formula; symmetry; case; experiment; functional; remark; result
tetragonal NbRu; -; under uniaxial strain of -1% in the [110] direction; unstrained NbRu (P4/mmm): volume = 15.88 Å³/atom (diffraction); SevenNet-0 (machine-learned potential); -; volume 16.2 Å3/atom
hafnium oxide (HfO2); P42/nmc, no. 137; -; HfO2 (P21/c): formation enthalpy = -1145 kJ/mol (298 K, Barin thermochemical tables); PBEsol; -; E_f -3.63 eV atom⁻¹
Mo-Ag compound MoAg; Cmmm, no. 65; -; -; MACE-MPA-0 (machine-learned potential); -; softest optical mode frequency at q = 0 (negative if unstable) 81.51 cm^-1
InGa2AlO6; Cm; -; -; PBE; -; volume 11.6 Å3/atom
orthorhombic LaMnO3; -; (001) plane strained biaxially by +0.8%; unstrained LaMnO3 (Pnma): volume = 12.14 Å³/atom (diffraction); r2SCAN; -; volume 12.1 Å3/atom
MgCd2ZnO4; P3m1; -; -; PBEsol; doubtful: the gap is so narrow that the bands may be crossed or inverted; calculated smallest direct gap 0.084 eV
vanadium ruthenium cobalt silicide (V2RuCoSi2); R-3m, no. 166; (0001) plane strained biaxially by -1.5%; -; PBEsol; -; "unit cell dimension a 3.713 Å; c-axis lattice parameter 21.20 Å; theoretical density 6.259 g/cm³; average nearest-neighbor distance ⟨d_NN⟩ 2.379 Å; shortest Ru–neighbor distance in the first coordination shell 2.423 Å; maximum distance from Ru to its first-shell neighbors 2.579 Å"
ordered MoS0.5Se1.5; P-3m1, no. 164; (0001) plane strained biaxially by -1.5%; -; r2SCAN+D3(BJ); -; CBM effective mass 0.58 m_e